[r²SCAN] Zr5Ge2Si (space group Cmcm): volume = 20 Å³ per atom
[r²SCAN] 2H-ZnS: volume = 20 Å³ per atom; vs experiment: volume = 19.81 Å³/atom (diffraction)